Simulation summary

compound; space group; experiment; theory; volume per atom [Å3/atom]
ilmenite-type ZnGeO3; R-3; -; PBEsol; 9.9
Zr₂Si; #140; volume 19.39 Å³/atom (diffraction); SevenNet-l3i5 (machine-learned potential); 19.5
MgGeO₃; #12; MgGeO3 (C2/c): volume 10.88 Å³/atom (293 K, diffraction); PBE; 10.9
W₂MoO₉; #164; -; PBE; 14.0